First-principles data

Within PET-OMAD-S (machine-learned potential), ordered AlSb₀.₅P₀.₅ (space group R-3m, rhombohedral) is found to have an elastic tensor component C44 of 43.60 GPa, a Poisson's ratio (Voigt–Reuss–Hill average) of 0.309, an isotropic aggregate VP of 5.309 km/s, an aggregate shear-wave velocity VS of 2.791 km/s and a Debye temperature ΘD from the average sound velocity of 347.3 K.

As measured, YNi2B2C (I4/mmm) has a C44 of 64.3 GPa (77 K, ultrasonic phase method) and a Debye temperature of 533 K (single crystal, calorimetric, relaxation calorimetry). Within PET-OMAD-S (machine-learned potential), YNi2B2C (space group I4/mmm) is found to have an elastic tensor component C44 of 67.24 GPa, a Poisson's ratio (Voigt–Reuss–Hill average) of 0.300, an isotropic aggregate VP of 7.000 km/s, an aggregate shear-wave velocity VS of 3.743 km/s and a Debye temperature ΘD from the average sound velocity of 567.4 K.

Within PET-OMAD-S (machine-learned potential), LaHg₂ (space group P6/mmm, hexagonal) is found to have an elastic tensor component C44 of 21.88 GPa, a Poisson's ratio (Voigt–Reuss–Hill average) of 0.310, an isotropic aggregate VP of 2.781 km/s, an aggregate shear-wave velocity VS of 1.458 km/s and a Debye temperature ΘD from the average sound velocity of 165.8 K.

Within r2SCAN, RuWMo₂ (space group Fm-3m, cubic) is found to have an elastic tensor component C44 of 117.4 GPa, a Drude plasma energy ħω_p averaged over directions of 7.495 eV, a direction-averaged resistivity scaling figure of merit (ρ0λ) of 5.023 10⁻¹⁶ Ω m², a Poisson's ratio (Voigt–Reuss–Hill average) of 0.340, an isotropic aggregate VP of 5.755 km/s and an aggregate shear-wave velocity VS of 2.831 km/s.

Within MACE-MPA-0 (machine-learned potential), TaIr₂Al (space group P4/mmm, tetragonal) is found to have an elastic tensor component C44 of 125.9 GPa, a Poisson's ratio (Voigt–Reuss–Hill average) of 0.301, an isotropic aggregate VP of 5.154 km/s, an aggregate shear-wave velocity VS of 2.747 km/s and a Debye temperature ΘD from the average sound velocity of 371.4 K.

Within PET-OMAD-S (machine-learned potential), tetragonal ZrH₂ is found to have an elastic tensor component C44 of 22.92 GPa, a Poisson's ratio (Voigt–Reuss–Hill average) of 0.416, an isotropic aggregate VP of 5.230 km/s, an aggregate shear-wave velocity VS of 1.981 km/s and a Debye temperature ΘD from the average sound velocity of 322.6 K.

defect chalcopyrite HgGa₂Se₄ (space group I-4, tetragonal) was studied in PET-OMAD-S (machine-learned potential), where its elastic tensor component C44 equals 28.04 GPa, its Poisson's ratio (Voigt–Reuss–Hill average) equals 0.266, its isotropic aggregate VP equals 3.144 km/s, its aggregate shear-wave velocity VS equals 1.776 km/s and its Debye temperature ΘD from the average sound velocity equals 200.3 K.

CSi₇ (space group P3m1, trigonal) was studied in PET-OMAD-S (machine-learned potential), where its elastic tensor component C44 equals 50.70 GPa, its Poisson's ratio (Voigt–Reuss–Hill average) equals 0.262, its Vickers hardness HV from an empirical formula equals 8.499 GPa, its isotropic aggregate VP equals 8.379 km/s, its aggregate shear-wave velocity VS equals 4.760 km/s and its Debye temperature ΘD from the average sound velocity equals 607.6 K.

gamma''-FeN was studied in PBEsol, where its elastic tensor component C44 equals 109.6 GPa, its Poisson's ratio (Voigt–Reuss–Hill average) equals 0.381, its isotropic aggregate VP equals 8.013 km/s, its aggregate shear-wave velocity VS equals 3.513 km/s and its Debye temperature ΘD from the average sound velocity equals 564.0 K.

Within PBEsol, In₂AlSb₂As (space group I-4m2, tetragonal) is found to have an elastic tensor component C44 of 32.17 GPa, a Poisson's ratio (Voigt–Reuss–Hill average) of 0.287, a Vickers hardness HV from an empirical formula of 3.739 GPa, an isotropic aggregate VP of 3.994 km/s, an aggregate shear-wave velocity VS of 2.183 km/s and a Debye temperature ΘD from the average sound velocity of 231.7 K.

ordered GaAs₀.₇₅Sb₀.₂₅ (space group P3m1, trigonal) was studied in PET-OMAD-S (machine-learned potential), where its elastic tensor component C44 equals 28.05 GPa, its Poisson's ratio (Voigt–Reuss–Hill average) equals 0.263, its Vickers hardness HV from an empirical formula equals 4.967 GPa, its isotropic aggregate VP equals 4.358 km/s, its aggregate shear-wave velocity VS equals 2.471 km/s and its Debye temperature ΘD from the average sound velocity equals 283.2 K.

Ti₂WRu₃ (space group P4/mmm, tetragonal) was studied in PET-OMat-S (machine-learned potential), where its elastic tensor component C44 equals 110.8 GPa, its Poisson's ratio (Voigt–Reuss–Hill average) equals 0.302, its isotropic aggregate VP equals 5.878 km/s, its aggregate shear-wave velocity VS equals 3.129 km/s and its Debye temperature ΘD from the average sound velocity equals 424.6 K.

Within PET-OMAD-S (machine-learned potential), GaAl₂N₂As (space group I-4m2, tetragonal) is found to have an elastic tensor component C44 of 82.30 GPa, a Poisson's ratio (Voigt–Reuss–Hill average) of 0.317, a Vickers hardness HV from an empirical formula of 8.137 GPa, an isotropic aggregate VP of 6.730 km/s, an aggregate shear-wave velocity VS of 3.483 km/s and a Debye temperature ΘD from the average sound velocity of 480.3 K.

RhAl (space group R-3m, rhombohedral) was studied in PBEsol, where its elastic tensor component C44 equals 104.9 GPa, its highest Γ-point phonon frequency of the simulation cell equals 322.8 1/cm, its Poisson's ratio (Voigt–Reuss–Hill average) equals 0.279, its isotropic aggregate VP equals 6.627 km/s, its aggregate shear-wave velocity VS equals 3.667 km/s and its Debye temperature ΘD from the average sound velocity equals 515.6 K.

Within PET-OMAD-S (machine-learned potential), LaLiGe (space group P6₃mc, hexagonal) is found to have an elastic tensor component C44 of 34.49 GPa, a Poisson's ratio (Voigt–Reuss–Hill average) of 0.250, an isotropic aggregate VP of 4.100 km/s, an aggregate shear-wave velocity VS of 2.366 km/s and a Debye temperature ΘD from the average sound velocity of 277.4 K.

Within PET-OMAD-S (machine-learned potential), NaSbTe2 (space group R-3m) is found to have an elastic tensor component C44 of 18.55 GPa, a Poisson's ratio (Voigt–Reuss–Hill average) of 0.273, an isotropic aggregate VP of 3.123 km/s, an aggregate shear-wave velocity VS of 1.744 km/s and a Debye temperature ΘD from the average sound velocity of 183.8 K.

Within PET-OMAD-S (machine-learned potential), delafossite InCuO2 (space group R-3m) is found to have an elastic tensor component C44 of 13.16 GPa, a Poisson's ratio (Voigt–Reuss–Hill average) of 0.385, an isotropic aggregate VP of 5.246 km/s, an aggregate shear-wave velocity VS of 2.268 km/s and a Debye temperature ΘD from the average sound velocity of 319.2 K.

In the lab, NbB2 (P6/mmm) shows a Debye temperature of 701 K. Within PET-OMat-S (machine-learned potential), AlB2-type NbB₂ is found to have an elastic tensor component C44 of 214.6 GPa, a Poisson's ratio (Voigt–Reuss–Hill average) of 0.193, an isotropic aggregate VP of 8.871 km/s, an aggregate shear-wave velocity VS of 5.471 km/s and a Debye temperature ΘD from the average sound velocity of 853.0 K.

Within PBEsol, Si2GeSn (space group P-4m2) (+1% biaxial strain in the (001) plane) is found to have an elastic tensor component C44 of 55.27 GPa, a total energy per atom referenced to zero strain of 1.759 meV atom⁻¹, an average in-plane stress (tensile positive) of 1.168 GPa, a Poisson's ratio (Voigt–Reuss–Hill average) of 0.223, an isotropic aggregate VP of 5.444 km/s and an aggregate shear-wave velocity VS of 3.252 km/s.

Within PET-OMAD-S (machine-learned potential), ScInAlN₃ (space group P3m1, trigonal) is found to have an elastic tensor component C44 of 102.9 GPa, a Poisson's ratio (Voigt–Reuss–Hill average) of 0.260, an isotropic aggregate VP of 7.880 km/s, an aggregate shear-wave velocity VS of 4.486 km/s and a Debye temperature ΘD from the average sound velocity of 674.5 K.

Experiment gives Si (Fd-3m) a Poisson's ratio of 0.28 (298 K), a longitudinal speed of sound of 8.47 km/s and a transverse speed of sound of 5.35 km/s (298 K, isotropic average from elastic moduli). Experiment gives Si (diamond, Fd-3m) a Debye temperature of 640 K (300 K). β-tin Si (space group I4₁/amd, tetragonal) was studied in GFN1-xTB (tight binding), where its elastic tensor component C44 equals 62.56 GPa, its Poisson's ratio (Voigt–Reuss–Hill average) equals 0.274, its isotropic aggregate VP equals 8.565 km/s, its aggregate shear-wave velocity VS equals 4.782 km/s and its Debye temperature ΘD from the average sound velocity equals 618.6 K.

Within SevenNet-0 (machine-learned potential), MoRu₂Al (space group P4/mmm, tetragonal) is found to have an elastic tensor component C44 of 32.31 GPa, a Poisson's ratio (Voigt–Reuss–Hill average) of 0.432, an isotropic aggregate VP of 5.763 km/s, an aggregate shear-wave velocity VS of 1.997 km/s and a Debye temperature ΘD from the average sound velocity of 278.6 K.

LiNO₃ (space group R-3c, rhombohedral) was studied in PET-OMAD-S (machine-learned potential), where its elastic tensor component C44 equals 21.97 GPa, its highest Γ-point phonon frequency of the simulation cell equals 1384 1/cm, its Poisson's ratio (Voigt–Reuss–Hill average) equals 0.205, its isotropic aggregate VP equals 5.938 km/s, its aggregate shear-wave velocity VS equals 3.618 km/s and its Debye temperature ΘD from the average sound velocity equals 562.5 K.

Experiment gives AuGa2 (Fm-3m) a Debye temperature of 196 K (fluorite). Within PBEsol, AuGa₂ (space group Fm-3m, cubic) is found to have an elastic tensor component C44 of 26.48 GPa, a Poisson's ratio (Voigt–Reuss–Hill average) of 0.398, an isotropic aggregate VP of 3.367 km/s, an aggregate shear-wave velocity VS of 1.384 km/s and a Debye temperature ΘD from the average sound velocity of 175.6 K.

Within PET-MAD-S 1.6 (machine-learned potential), W₂CSi (space group P-6m2, hexagonal) is found to have an elastic tensor component C44 of 194.6 GPa, a Poisson's ratio (Voigt–Reuss–Hill average) of 0.275, an isotropic aggregate VP of 5.914 km/s, an aggregate shear-wave velocity VS of 3.293 km/s and a Debye temperature ΘD from the average sound velocity of 470.4 K.

TiAl3-type TaNi₃ was studied in PET-OMat-S (machine-learned potential), where its elastic tensor component C44 equals 121.7 GPa, its Poisson's ratio (Voigt–Reuss–Hill average) equals 0.323, its isotropic aggregate VP equals 5.353 km/s, its aggregate shear-wave velocity VS equals 2.739 km/s and its Debye temperature ΘD from the average sound velocity equals 395.6 K.

Within LDA, Heusler ScCu2In (space group Fm-3m) is found to have an elastic tensor component C44 of 85.21 GPa, a Poisson's ratio (Voigt–Reuss–Hill average) of 0.305, an isotropic aggregate VP of 5.009 km/s, an aggregate shear-wave velocity VS of 2.651 km/s and a Debye temperature ΘD from the average sound velocity of 356.7 K.

Within PBEsol, Co₂P (space group Fm-3m, cubic) is found to have an elastic tensor component C44 of 99.98 GPa, a Poisson's ratio (Voigt–Reuss–Hill average) of 0.289, an isotropic aggregate VP of 7.442 km/s, an aggregate shear-wave velocity VS of 4.057 km/s and a Debye temperature ΘD from the average sound velocity of 606.0 K.

Within PET-OMAD-S (machine-learned potential), GaAlP2 (space group P-4m2) is found to have an elastic tensor component C44 of 56.55 GPa, a Poisson's ratio (Voigt–Reuss–Hill average) of 0.271, a Vickers hardness HV from an empirical formula of 6.574 GPa, an isotropic aggregate VP of 6.533 km/s, an aggregate shear-wave velocity VS of 3.662 km/s and a Debye temperature ΘD from the average sound velocity of 444.9 K.

Within PET-OMat-S (machine-learned potential), TaRuN (space group P4/nmm, tetragonal) is found to have an elastic tensor component C44 of 136.6 GPa, a Poisson's ratio (Voigt–Reuss–Hill average) of 0.262, an isotropic aggregate VP of 6.097 km/s, an aggregate shear-wave velocity VS of 3.462 km/s and a Debye temperature ΘD from the average sound velocity of 498.1 K.

Within PET-OMAD-S (machine-learned potential), ordered Sn₀.₅Ge₀.₅O₂ (space group I4₁/a, tetragonal) is found to have an elastic tensor component C44 of 32.74 GPa, a Poisson's ratio (Voigt–Reuss–Hill average) of 0.371, an isotropic aggregate VP of 6.157 km/s, an aggregate shear-wave velocity VS of 2.785 km/s and a Debye temperature ΘD from the average sound velocity of 428.7 K.

Within PBEsol, CuAu-ordered In₀.₅Ga₀.₅Sb (space group P-4m2, tetragonal) is found to have an elastic tensor component C44 of 31.50 GPa, a Poisson's ratio (Voigt–Reuss–Hill average) of 0.277, a Vickers hardness HV from an empirical formula of 3.689 GPa, an isotropic aggregate VP of 3.750 km/s, an aggregate shear-wave velocity VS of 2.083 km/s and a Debye temperature ΘD from the average sound velocity of 218.6 K.